Simulation summary

Zr3HfO8 (zirconium hafnium oxide) [Pmm2], uniaxially strained by +3% along [001], zero transverse strain; rSCAN; theoretical band gap 4.74 eV
ScAlSi2O7 [C2], biaxial ε∥ = -0.75%, (100) plane; GGA-PBE; theoretical band gap 4.51 eV
YAlN2 (yttrium aluminum nitride) [Cm], lattice fixed to that of InAlN2; GGA-PBE; theoretical band gap 1.78 eV
PbVH8 (lead vanadium hydride) [Amm2]; GGA-PBE (remark: not the ground state); theoretical band gap 0.00 eV
2H-WSe2; DFT-LDA; theoretical band gap 0.85 eV; vs expt.: band gap 1.22 eV (indirect)
GaAlB2N4 [P1], P1 ordered phase, 58% dissimilar pairs; GGA-PBEsol; theoretical band gap 3.09 eV
wurtzite GaSb, P = 0.5 GPa; PBE0; theoretical band gap 1.06 eV; vs expt.: GaSb (P63mc): band gap 0.84 eV (nanostructure, monochromated valence EELS onset)
Ga2TeSe [R3m]; HSE06@PBE; theoretical band gap 0.99 eV; vs expt.: GaTe0.5Se0.5 (alloy, monoclinic, C2/m): band gap 1.8 eV (nanostructure, photoluminescence)